compound & symmetry & case & functional & remark & result & experiment \\
\hline
ScPSe & Pnma, no. 62 & - & DFT-r2SCAN & - & theoretical density 4.66 g cm⁻³; energy relative to the most stable decomposition products 59 meV/atom; atomisation energy per atom 4.72 eV/atom; electronic DOS g(EF) 0.01 per eV per atom & - \\
Ca2BiSbO6 & P21/c & - & DFT-r2SCAN & - & net spin moment 0.00 μB per atom & - \\
MgO2 & Pa-3 & - & r2SCAN+rVV10 & - & mean atomic volume 9.3 Å^3/atom & - \\
(501)-oriented NaTl3Ag2Mg2Hg2S10 surface & C222, no. 21 & - & DFT-r2SCAN & - & surface energy γ 0.40 J/m² & - \\
LiCu4Mg5(SO4)5F5 & P-1, no. 2 & - & DFT-r2SCAN & - & G 33 GPa; Young's modulus E 84 GPa & - \\
rhodium platinum bismuth antimonide Rh2Pt3Bi2Sb4 & P-3m1, no. 164 & - & r2SCAN+D3 & - & mean atomic volume 21.6 Å^3/atom & - \\
chromium manganese carbide Cr2MnC2 & Cmcm, no. 63 & - & DFT-PBEsol & - & ΔEf -0.14 eV/atom & - \\
Sb(SeO3)F3 & P3 & - & vdW-DF-cx & - & theoretical density 4.55 g cm⁻³ & - \\
thorium protactinium nitride ThPaN2 & P4/mmm, no. 123 & - & DFT-r2SCAN & - & ΔEf -1.72 eV/atom & - \\
AgMn2InTe4 & I-42m & (110) surface & HSE06, as a correction to r2SCAN+rVV10 & - & HSE06 ionization potential 6.01 eV; EA (HSE06, most stable surface) 3.89 eV & - \\
BaCaH4 & P-1 & (100) surface & DFT-r2SCAN & - & surface energy γ 0.35 J/m² & - \\
KNa3B3C21 & Cm, no. 8 & - & DFT-r2SCAN & - & mean atomic volume 11.2 Å^3/atom & - \\
MnAl (manganese aluminum) & P-1, no. 2 & - & DFT-r2SCAN & - & maximum local magnetic moment 3.32 Bohr magnetons; saturation magnetization 0.00 T; Fermi-level spin polarization magnitude 0.00 %; energy gain of the FM state over the most stable alternative spin configuration -35 meV per magnetic atom & MnAl (phase not stated): saturation magnetisation 0.704 T; MnAl (τ, P4/mmm): ordered moment 1.94 μB (for Mn) \\
CoIr4Zn2SiB2 & P4/mbm & - & DFT-r2SCAN & the magnetic order is undecided & maximum local magnetic moment 0.44 Bohr magnetons; saturation magnetization 0.00 T; Fermi-level spin polarization magnitude 0.00 %; energy gain of the FM state over the most stable alternative spin configuration -1 meV per magnetic atom & - \\
lithium magnesium indium oxide Li2Mg5In2O9 & Cm, no. 8 & - & r2SCAN+rVV10 & - & B0 154 GPa & - \\
CsAlMo2O8 & P-3m1 & - & r2SCAN+rVV10 & - & theoretical density 3.78 g cm⁻³; energy relative to the most stable decomposition products -4 meV/atom; atomisation energy per atom 5.74 eV/atom & - \\
ε-Cu3Sn & Cmcm, no. 63 & - & DFT-r2SCAN & - & average energy of a set of vacancies 0.42 eV & - \\
ThNi3 intermetallic & Immm, no. 71 & (001) face & r2SCAN+rVV10 & - & surface energy γ 1.42 J/m² & - \\
thallium nickel iron telluride Tl2Ni3Fe3Te6 & P-6, no. 174 & - & DFT-r2SCAN & - & mean atomic volume 23.9 Å^3/atom & - \\
YIrZn intermetallic & Cmcm, no. 63 & (130) face & DFT-r2SCAN & - & electron work function 3.55 eV & - \\
indium gallium antimonide InGa5Sb29 & P3m1, no. 156 & - & r2SCAN+rVV10 & - & net spin moment 0.00 μB per atom & - \\
PdSn5Ge12O36 & C2, no. 5 & - & r2SCANh & - & net spin moment 0.00 μB per atom & - \\
Ag13Sb12O37 & R3, no. 146 & element: Ag, temperature: 600, vacancies: 0 & PET-OMat corrected by r2SCAN, by classical dynamics & - & log Ag tracer diffusivity (or upper bound) in the defect-free crystal at 600 K -5.30 log₁₀ of cm²/s; Ea for Ag diffusion (perfect lattice, DFT-corrected MLIP-MD) 0.12 eV & - \\
PbHfO3 (lead hafnate) & R3c, no. 161 & - & DFT-HSE06 & - & calculated direct gap Eg^dir 4.06 eV; calculated Eg (with SOC) 3.75 eV & PbHfO3 (perovskite, Pbam): band gap 3.4 eV (optical measurement) \\